DFT results

Compound  Space group  Case  Theory  Result  measured
Co2HfAl  Fm-3m  (331) surface  r²SCAN  vacuum work function 3.86 eV  -
Sn4SbTe2  R-3m  (0001) slab  r²SCAN  γ_surf 0.07 J/m²  -
CsSc3Zr4N8  P3m1  -  r²SCAN  incompressibility 178 GPa  -
La2MgZrO6  P2_1/c  neutral O monovacancy (VO)  HSE06  change in total supercell magnetisation on introducing a vacancy 0.00 μB  -
ScTi3C3N  R3m  -  r²SCAN  magnetization M 0.00 μ_B/atom  -
NbAs  P4/nmm  (001) surface  r²SCAN  vacuum work function 4.33 eV  -
Na2ZnSiO4  Pc  -  r²SCAN  EST (hole) 0.57 eV; hole polaron level depth (ε_pol − E_VBM) 1.70 eV  -
Lu6CoV5O22(O2)  Imm2  -  r2SCAN+U  largest local moment 2.68 μB; Js 0.00 T; magnetic energy difference ΔE = E_other − EFM (lowest-energy other order) -8 meV per magnetic atom  -
Mg2GaF7  P4_2/mnm  -  r²SCAN  incompressibility 86 GPa  -
RbSc8Cl8  R-3m  -  r2SCAN+rVV10  weighted surface energy of the Wulff shape 0.36 J/m²; surface area fraction of the dominant form on the equilibrium crystal shape 47 %; particle flatness (Wulff model) 2.31; elongation of the Wulff shape 1; formation energy of a 5 nm nanoparticle -1.625 eV per atom  -
NaZr4N6  Cmcm  -  r²SCAN  cell volume per atom 13.3 A^3/atom  -
Ca(BF4)2  I4_1/acd  -  r²SCAN  formation enthalpy -3.39 eV per atom  -
SnHPO3  Cc  -  r²SCAN  mass density 3.66 g cm⁻³; formation energy ΔEcp relative to the most competing phases 1 meV atom⁻¹; cohesive energy (E_coh) 4.55 eV per atom  -
Sc3NiZn2N  Fd-3m  -  r²SCAN  cell volume per atom 14.8 A^3/atom  -
TiFeSi2  Pbam  no spin  r²SCAN  cell volume per atom 12.6 A^3/atom  TiFeSi2 (Pbam): volume 13.05 Å³/atom (diffraction)
LaTiClF6  Pnma  -  r²SCAN  mass density 3.80 g cm⁻³; formation energy ΔEcp relative to the most competing phases 10 meV atom⁻¹; cohesive energy (E_coh) 5.49 eV per atom  -
Ca2BN2H  P2_1/m  -  DD-r2SCANH  computed E_gap 3.42 eV  -
Hf9N10H2  P-1  -  r²SCAN  shear modulus G 146 GPa; elastic modulus (E) 364 GPa  -
VGa2Al  I-4m2  -  r2SCAN+rVV10  formation enthalpy -0.28 eV per atom  -
HfTe4  P4/nbm  -  r2SCAN+rVV10  shear modulus G 18 GPa; elastic modulus (E) 47 GPa  -
RuIr2B2  P6_3/mmc  (0001) slab  r²SCAN  vacuum work function 5.01 eV  -
Mo3OsPt2  Pmma  -  r²SCAN  formation enthalpy -0.27 eV per atom  -
K5As4  P2_1/c  -  r2SCAN+rVV10  incompressibility 15 GPa  -
ThPt12  I4/mmm  (101) slab  r²SCAN  γ_surf 1.43 J/m²  -
ordered CoSn1.75Ge0.25  Amm2  -  r²SCAN  incompressibility 105 GPa  -
CuGe3Se4  R-3m  -  r2SCAN+rVV10  cell volume per atom 23.3 A^3/atom  -
ordered Ga0.5Al0.5AsO4  P-1  -  r2SCAN+rVV10, averaged at 300 K  avg. mh* 4.46 m_e  -
perovskite-type AgTiO2F  -  -  r²SCAN  cell volume per atom 11.5 A^3/atom  -
Nb2SiP2  Pmmn  (001) slab, slab: large  BEEF-vdW, on RPBE's structures  adsorption energy ΔE_H calculated with the BEEF-vdW functional -0.39 eV  -
BeCN2  P2_1/c  -  r²SCAN  elongation of the Wulff shape 1.44; particle flatness (Wulff model) 5.73; surface area fraction of the dominant form on the equilibrium crystal shape 72 %; weighted surface energy of the Wulff shape 0.54 J/m²; formation energy of a 5 nm nanoparticle -0.532 eV per atom; degree of sphericity of the equilibrium crystal habit 0.49  -
HfMo2O8  P-31c  -  r2SCAN+rVV10  shear modulus G 19 GPa; elastic modulus (E) 49 GPa  -
B2C3N6  R-3c  -  HSE06  computed smallest direct gap 3.61 eV; mass density 1.02 g cm⁻³; formation energy ΔEcp relative to the most competing phases 384 meV atom⁻¹  -